Computed values

At the PET-OMat-S (machine-learned potential) level, AuRhGeS4 (Imma, #74) (-2.25% biaxial strain in the (100) plane) shows an energy difference ΔE with respect to the unstrained lattice of 9.763 meV per atom and a mean biaxial stress (tension positive) of -3.548 GPa.
At the r2SCAN+SOC level, Na2AgAuTe2 (Pmmn, #59) (remark: doubtful: it includes the strain energy of another functional's geometry) shows a configurational energy (P-6m2 ordering taken as zero) of 3.080 meV per atom.
When C2H2N6O4 (P21/c) is measured, the volume is 11.47 Å³/atom (293 K, diffraction). At the r2SCAN+D3(BJ) level, C2H2N6O4 (P21/c, #14) shows a cell volume per atom of 10.8 Å3/atom.
According to TM, LiLa2AuO2Te2 (P-4m2, #115) (on the lattice of LiLa2AuO2Se2) has an electron effective mass of 0.40 m_0.
According to MACE-MPA-0 (machine-learned potential), CuW8 (I4/mmm, #139) has a formation enthalpy of 0.17 eV/atom.
At the DFT (r2SCAN) level, Sb4As2SeS2 (P1, #1) (Cm order) (remark: doubtful: it includes the strain energy of another functional's geometry) shows a configurational energy (C2/m ordering taken as zero) of -8.301 meV per atom.
According to r2SCAN+D3(BJ), C12H12Br2Cl2AuN2 (P-1, #2) has a density of states within about 0.4 eV of the Fermi energy of 0.091 states/eV per atom.
Measurements on VPt3 (I4/mmm) find a saturation moment per atom of 0.025 μB (4.2 K, high-field magnetization to 150 kOe). At the MS-PBEl level, TiAl3-type VPt3 shows a total magnetic moment per atom of 0.24 μB/atom.
At the DFT (r2SCAN) level, Mn2Au5Si (Pbam) shows a formation enthalpy of -0.11 eV/atom.
At the hybrid DFT (HSE06) level, Sc4InAl2N7 (R-3m, #166) (at 4.5 GPa) shows a calculated Eg^dir of 2.752 eV.
According to DFT (r2SCAN), ZnAlSbSe (R3m, #160) has a calculated density of 4.638 g cm⁻³, a mean nearest-neighbour distance of 2.514 Å, a lattice constant a of 4.224 Å, a length of lattice vector c of 20.38 Å and a ⟨d⟩ from the Sb site to its 4 NNs of 2.609 Å.
At the AM05 level, Ba2MnNbO6 (Fm-3m) (spins ferromagnetic) shows a density of states within about 0.4 eV of the Fermi energy of 0.231 states/eV per atom, a DOS spin polarization near EF of 48.56 % and a maximum local spin moment of 3.159 μB.
At the vdW-DF2 level, Ba2CdF6 (I4/mmm) shows a formation enthalpy of -3.80 eV/atom.
At the B3PW91 level, Si3Ge5 (R3m, #160) (+3% biaxial strain in the (0001) plane) shows a calculated Eg^dir of 0.913 eV.
At the DFT-PBEsol level, Cd3In2Al (Cmmm) (-2.4% biaxial strain in the (001) plane) shows a cell volume per atom of 21.9 Å3/atom.
According to PBEsol+DMFT, Ba2NiAg3Si2 (P3m1, #156) has a calculated electronic band gap of 0.00 eV.
According to hybrid DFT (HSE06), Ta5Bi (Cmmm) (on the lattice of Zr5Bi) has a calculated electronic band gap of 0.00 eV.
According to DFT (LDA), VTaNbN3 (P3m1) (at 12 GPa) has a density of states within about 0.2 eV of the Fermi energy of 0.580 states/eV per atom.
At the DFT (r2SCAN) level, AgCdAsS4 (I-4, #82) shows a calculated electronic band gap of 1.76 eV.
At the DFT-PBEsol level, In2Al2P3Sb (R3m) (-1% biaxial strain in the (11-20) plane) shows a density of states within about 0.2 eV of the Fermi energy of 0.092 states/eV per atom, an energy difference ΔE with respect to the unstrained lattice of 1.928 meV per atom and a mean biaxial stress (tension positive) of -1.202 GPa.
At the DFT-PBEsol level, Ca4FeNi2C5 (C2/m) (+3% biaxial strain in the (001) plane) (remark: not the ground state) shows a total magnetic moment per atom of 0.15 μB/atom.
According to PET-MAD-S 1.6+D3(BJ) (machine-learned potential), In3VO7 (R3m, #160) (+2% biaxial strain in the (0001) plane) has a cell volume per atom of 14.9 Å3/atom.
According to r2SCAN+rVV10, CoAuAgIn (I-4m2, #119) (at 6 GPa) (remark: doubtful) has a density of states within about 0.4 eV of the Fermi energy of 0.379 states/eV per atom and a maximum local spin moment of 1.861 μB.
At the LDA (VWN) level, L12 Fe3Ga (-2.25% uniaxial strain along [111]) shows a total magnetic moment per atom of 1.66 μB/atom.